Computed values

r2SCAN predicts that Y$_2$BaSi$_2$O$_7$F$_2$ (P-1) has a cell volume per atom of 13 A^3/atom. Measurements on it find a volume of 13.37 Å³/atom (293 K, diffraction).
HSE06+D3 predicts that La$_2$SeF$_4$ (R-3m) has a cell volume per atom of 16 A^3/atom.
r2SCAN gives LuBiS3 (R3c) a cell volume per atom of 26 A^3/atom.
r2SCAN predicts that NbO$_5$As (Cc) has a cell volume per atom of 14 A^3/atom.
r2SCAN gives UN$_2$ (Fm-3m) a cell volume per atom of 12 A^3/atom. Measurements on UN2 (Fm-3m) find a volume of 12.48 Å³/atom (diffraction).
r2SCAN gives Er$_2$O$_2$Te (I4/mmm) a cell volume per atom of 18 A^3/atom.
r2SCAN gives SrDy2O4 (Fd-3m) a cell volume per atom of 17 A^3/atom.
r2SCAN predicts that LaCu3Ru4O12 (Im-3) has a cell volume per atom of 10 A^3/atom.
r2SCAN predicts that scheelite-type VYO$_4$ (I4$_1$/a) has a cell volume per atom of 12 A^3/atom. Experiment gives VYO4 (I41/amd) a volume of 13.28 Å³/atom (diffraction).
r2SCAN predicts that rock-salt NbC (Fm-3m) has a cell volume per atom of 11 A^3/atom. Measurements on NbC (Fm-3m) find a volume of 11.16 Å³/atom (diffraction).
r²SCAN+U+rVV10 predicts that Y3WO7 (Cmcm) has a cell volume per atom of 13 A^3/atom.
r2SCAN gives Sr3Cu2Si3 (Cmcm) a cell volume per atom of 24 A^3/atom.
r2SCAN gives Pd$_4$CaGe$_2$ (P4$_2$/mnm) a cell volume per atom of 17 A^3/atom.
r2SCAN gives Al$_3$Tb$_2$Ge$_4$ (Cmce) a cell volume per atom of 19 A^3/atom.
r2SCAN predicts that OsCa$_2$NaO$_6$ (P2$_1$/c) has a cell volume per atom of 12 A^3/atom.
r²SCAN+U gives Na4Cu3FeO8 (P-1) a cell volume per atom of 11 A^3/atom.
r²SCAN+rVV10 predicts that Ba$_2$GeTe$_2$Se$_2$ (P2$_1$/m) has a cell volume per atom of 34 A^3/atom. In experiments on it, the volume is 33.13 Å³/atom (diffraction).
r²SCAN+rVV10 predicts that zinc-blende ZnS has a cell volume per atom of 19 A^3/atom. Experimentally, it has a volume of 19.78 Å³/atom (diffraction).
r2SCAN gives ordered MgSe$_{0.5}$S$_{0.5}$ (R3m) a cell volume per atom of 24 A^3/atom.
r2SCAN gives BaSb$_2$O$_7$B$_2$ (Cmcm) a cell volume per atom of 17 A^3/atom.
r2SCAN predicts that Cs$_2$P$_2$S$_6$ (Immm) has a cell volume per atom of 32 A^3/atom.
r2SCAN gives Pd$_2$BaLi$_4$ (P4$_2$/mnm) a cell volume per atom of 20 A^3/atom.
r2SCAN predicts that Ga$_3$Ca$_5$ (I4/mcm) has a cell volume per atom of 29 A^3/atom.
r2SCAN gives CdCuAgSiS$_4$ (I-4) a cell volume per atom of 21 A^3/atom.
r2SCAN gives 1T-PtTe$_2$ a cell volume per atom of 26 A^3/atom. Experiment gives PtTe2 (P-3m1) a volume of 24.43 Å³/atom (diffraction).
r2SCAN predicts that IrCu3 (Pnma) has a cell volume per atom of 12 A^3/atom.
r²SCAN+rVV10 predicts that In$_2$Y$_2$Se$_5$ (P-3m1) has a cell volume per atom of 27 A^3/atom.
r²SCAN+rVV10 predicts that Ag$_2$SiS$_3$ (Cc) has a cell volume per atom of 20 A^3/atom.
r²SCAN+U gives kusachiite (CuBi$_2$O$_4$) a cell volume per atom of 15 A^3/atom. Measurements on it find a volume of 14.96 Å³/atom (30 K, diffraction).
PBEsol predicts that ordered SiTe$_{0.5}$Se$_{0.5}$ (Pm) has a cell volume per atom of 22 A^3/atom.
r2SCAN predicts that Ni21Ga2B6 (Fm-3m) has a cell volume per atom of 10 A^3/atom.
r²SCAN+rVV10 predicts that Bi$_{16}$O$_{25}$ (I-42m) has a cell volume per atom of 16 A^3/atom.